First-principles data

Q: What does PBE give for the (100) face of Cd1 O3 Zn2 (space group Cmc2_1, No. 36) (film 10.2 angstroms in thickness)?
A: The ionisation energy is 6.30 eV.

Q: What does GFN1-xTB (tight binding) give for Ga8P7Sb (space group Cm)?
A: The volume per atom is 23.2 Å^3/atom.

Q: What does PBEsol give for an atomically thin sheet of lead selenide?
A: The E_vac − E_CBM is 3.28 eV.

Q: What does r2SCAN give for the point defect Ag_Fe in α-iron (1 out of 32)?
A: The ΔE_sub is 1.18 eV.

Q: What does MACE-MPA-0 (machine-learned potential) give for Co3 Fe2 O8 Zn1 (space group Imm2, No. 44)?
A: The Voigt–Reuss–Hill shear modulus is 59.07 GPa, the Young's modulus (Voigt–Reuss–Hill average) is 154.0 GPa, the highest Γ-point phonon frequency of the simulation cell is 559.6 1/cm, the energy of mixing ΔE_mix (reference states: Fe5ZnO8 and Co5ZnO8, both in space group F-43m) is -5.184 meV/atom, the Poisson's ratio (Voigt–Reuss–Hill average) is 0.303 and the polycrystalline longitudinal sound velocity is 6.270 km/s.

Q: What does PET-OMAD-S (machine-learned potential) give for ordered Mg3As1.5P0.5 (space group R-3m, No. 166)?
A: The volume per atom is 22.8 Å^3/atom.

Task: estimate the SevenNet-l3i5+D3(BJ) (machine-learned potential) result for B2 K2 O12 Rb1 Ta3 (space group Amm2, No. 38).
Answer: incompressibility 155 GPa

Task: estimate the r2SCAN+D3(BJ) result for 2H-niobium diselenide.
Answer: density of states within about 0.2 eV of the Fermi energy 0.911 states/eV per atom

Q: What does PBE+D3 give for Al1 B3 N2 P2 (space group Imm2, No. 44) (remark: doubtful: it includes the strain energy of another functional's geometry)?
A: The formation enthalpy is -0.28 eV/atom.

Task: estimate the PBE result for MoSi2-type HfPd2 (+2.4% biaxial strain in the (001) plane).
Answer: density of states within about 0.4 eV of the Fermi energy 0.548 states/eV per atom

Q: What does PBE give for Al6 Hf1 Nb1 (space group C2/m, No. 12)?
A: The volume per atom is 16.7 Å^3/atom.

Q: What does PBE give for a sheet of Si4H (with Br for the outermost H)?
A: The ionisation energy is 5.36 eV.

Task: estimate the PBE result for the (111) face of L12 Fe3Pd (film 8.6 angstroms in thickness).
Answer: average nearest-neighbor distance ⟨dNN⟩ 2.589 Å, distance between the top and bottom atomic planes of the slab 6.529 Å and minimum interatomic distance 2.562 Å

Task: estimate the PBE result for the (010) face of Nb1 P2 V1 (space group Imm2, No. 44) (film 6.6 angstroms in thickness).
Answer: density of states within about 0.2 eV of the Fermi energy 0.653 states/eV per atom

Task: estimate the PBE0@PBE result for a sheet of HfSSe (space group P2/m) (1 layer).
Answer: ionisation energy 6.56 eV

Q: What does LDA give for the point defect P_Se in Sb1 Sc1 Se1 Te2 (space group R3m, No. 160) (dopant: P, 14.3%)?
A: The calculated largest energy gap near the Fermi level is 0.362 eV and the calculated electronic gap between occupied and empty levels is 0.000 eV.

Task: estimate the PBE result for Hf2 Ni1 Ru1 (space group P4/mmm, No. 123).
Answer: lattice parameter a 3.212 Å, c lattice constant 6.428 Å, density 12.94 g/cm³, average nearest-neighbor distance ⟨dNN⟩ 2.775 Å and minimum interatomic distance 2.767 Å

Task: estimate the LDA result for the point defect O_i^× in FeSi-type cobalt monosilicide (supercell size: 32 atoms, chemical potential limit: Co-rich) (remark: doubtful: it includes the strain energy of another functional's geometry).
Answer: defect formation energy 1.74 eV

Q: What does PBEsol give for Ni (space group Fm-3m)?
A: The lattice parameter a is 3.462 Å, the density is 9.398 g/cm³, the average nearest-neighbor distance ⟨dNN⟩ is 2.448 Å and the mean Ni–neighbor distance (12 nearest neighbors) is 2.448 Å.
Experiment gives it a = 3.524 Å (fcc) and a density of 8.9 g/cm³ (fcc, 298 K).

Task: estimate the LDA result for the (11-20) face of ordered In0.5Ga0.5P (space group P3m1, No. 156) (film 6.0 angstroms in thickness).
Answer: ionisation energy 5.72 eV

Task: estimate the PBEsol result for Y4In3Cu (space group Im-3m).
Answer: incompressibility 68 GPa

Task: estimate the PET-OMat-S (machine-learned potential) result for C1 N1 Nb2 (space group R-3m, No. 166).
Answer: formation enthalpy -0.78 eV/atom

Task: estimate the MACE-MPA-0+D3(BJ) (machine-learned potential) result for a neutral Li interstitial in MgCdZnO3 (space group P3m1) (36-atom cell, from the pure elements).
Answer: defect formation energy -1.32 eV

Task: estimate the PBEsol result for the point defect P_S (next to 1 Ni) in Cd3 Ni3 S4 (space group Pm, No. 6) (dopant: P, 12.5%) (remark: doubtful).
Answer: density of states within about 0.4 eV of the Fermi energy 0.460 states/eV per atom

Task: estimate the r2SCAN+D3(BJ)-ATM result for a neutral O vacancy (site 3 of 8) in HfTiZr2Si4O16 (space group C2) (24-atom cell, from the pure elements).
Answer: defect formation energy 6.13 eV

Task: estimate the PBE+D3(BJ) result for Ga1 In1 S1 Se1 (space group R3m, No. 160).
Answer: lattice parameter a 3.804 Å, c lattice constant 24.01 Å, density 4.895 g/cm³, average nearest-neighbor distance ⟨dNN⟩ 2.512 Å and average spacing between neighboring layers 8.002 Å

Q: What does r2SCAN give for ordered In0.5Ga0.5N (space group R3m, No. 160)?
A: The calculated band gap is 0.40 eV.
In the lab, In0.5Ga0.5N (alloy, wurtzite, P63mc) shows a band gap of 1.75 eV (film, 295 K, optical absorption).

Q: What does MACE-MPA-0 (machine-learned potential) give for the (010) surface of NbVO5 (space group Cm) (3.7 Å film)?
A: The surface energy is 0.48 J m⁻².

Task: estimate the PBEsol result for PbSiGe2 (space group P-4m2).
Answer: volume per atom 25.8 Å^3/atom

Q: What does PBE give for the point defect V_Ge^× in ordered Sn0.5Ge0.5O2 (space group I-4m2, No. 119) (30-site supercell)?
A: The calculated largest energy gap near the Fermi level is 0.919 eV and the calculated electronic gap between occupied and empty levels is 0.919 eV.

Task: estimate the vdW-DF result for S4 Sn1 Ti1 (space group P2/m, No. 10).
Answer: formation enthalpy -0.96 eV/atom

Task: estimate the PET-OMAD-S (machine-learned potential) result for the (0001) surface of Pt2Si3 (space group P63/mmc) (6.0 Å film).
Answer: surface energy 1.30 J m⁻²